Computed values

Within PET-OMat-S (machine-learned potential), monoclinic Mn$_{2}$AlSb (P2$_{1}$) (+1.6% biaxial strain in the (100) plane) is found to have a volume of 15.9 A^3/atom. Within DFT (PBEsol), monoclinic WMo$_{2}$N$_{3}$ (C2/m) (+1% biaxial strain in the (001) plane) is found to have a volume of 10.0 A^3/atom. Within PET-OMAD-S (machine-learned potential), cubic InN (F$\bar{4}$3m) is found to have a volume of 15.5 A^3/atom. In experiments on InN (P63mc), the volume is 15.39 Å³/atom (diffraction). orthorhombic BaCdCr$_{4}$O$_{8}$ (Imm2) was studied in PBE+U, where its volume equals 14.4 A^3/atom. Within WC, potarite (PdHg) (+3% biaxial strain in the (001) plane) is found to have a volume of 17.3 A^3/atom. Experimentally, unstrained PdHg (P4/mmm) has a volume of 16.91 Å³/atom (diffraction). cubic MnFe$_{3}$ (Pm$\bar{3}$m) (+1.5% biaxial strain in the (001) plane) was studied in DFT (PBE) (remark: doubtful), where its volume equals 10.6 A^3/atom. trigonal Ga$_{5}$AlN$_{6}$ (P3m1) (+1% uniaxial strain along [11-20]) was studied in GFN1-xTB (tight binding), where its volume equals 12.9 A^3/atom. cubic Li$_{2}$InMg (Fm$\bar{3}$m) (at 2 GPa) was studied in DFT (r2SCAN), where its volume equals 17.4 A^3/atom.